Calculated properties

T′-lanthanum cuprate (+1.5% shear strain between [100] and [001]) was studied in optB88-vdW (remark: doubtful), where its density of states within about 0.2 eV of the Fermi energy equals 0.166 states/eV per atom.

TaNbN (P4/nmm) was studied in LDA, where its density of states within about 0.2 eV of the Fermi energy equals 0.543 states/eV per atom.

Within BLYP, Sr2NbSnO6 (P4/mmm) is found to have a density of states within about 0.2 eV of the Fermi energy of 0.143 states/eV per atom.

Within PW91, Ta2HfN3 (P-6) is found to have a density of states within about 0.2 eV of the Fermi energy of 0.234 states/eV per atom.

theta-dinickel silicide was studied in PBEsol, where its density of states within about 0.2 eV of the Fermi energy equals 0.574 states/eV per atom.

Measurements on unstrained MnB2 (P6/mmm) find an ordered moment of 2.6 μB (powder, for Mn, neutron diffraction). Within optB88-vdW, manganese diboride (MnB2) (P6/mmm) (-3.6% biaxial strain in the (11-20) plane, other dimensions held) (remark: not the ground state) is found to have a density of states within about 0.2 eV of the Fermi energy of 0.306 states/eV per atom, a mean magnitude of the group velocity on the Fermi surface of 5.124 10⁵ m/s, a spin polarization near EF of -1.23 % and a maximum spin magnetic moment on a single atom of 1.650 μ_B.

TeSe3 (P4/mmm) (+1.6% uniaxial strain along [001], other dimensions held) was studied in LDA, where its density of states within about 0.2 eV of the Fermi energy equals 0.504 states/eV per atom and its σ (uniaxial, tension positive) equals 2.015 GPa.

Pd3Au3Sn2 (R-3m) was studied in PW91, where its density of states within about 0.2 eV of the Fermi energy equals 0.407 states/eV per atom.

Pt2InP (Pmn2_1) was studied in rev-vdW-DF2, where its density of states within about 0.2 eV of the Fermi energy equals 0.323 states/eV per atom.

Pb3SiGe4 (P3m1) (+1.5% uniaxial strain along [1-100]) was studied in PBE, where its density of states within about 0.2 eV of the Fermi energy equals 0.122 states/eV per atom.

Within r²SCAN+rVV10, LaNi2Ge2 (I4/mmm) (at 8 GPa) is found to have a density of states within about 0.2 eV of the Fermi energy of 0.686 states/eV per atom.

VTiCN (R3m) (+2.4% uniaxial strain along [0001], other dimensions held) was studied in PBEsol, where its density of states within about 0.2 eV of the Fermi energy equals 0.417 states/eV per atom, its mean magnitude of the group velocity on the Fermi surface equals 4.217 10⁵ m/s, its strain energy per atom equals 8.751 meV per atom and its σ (uniaxial, tension positive) equals 12.98 GPa.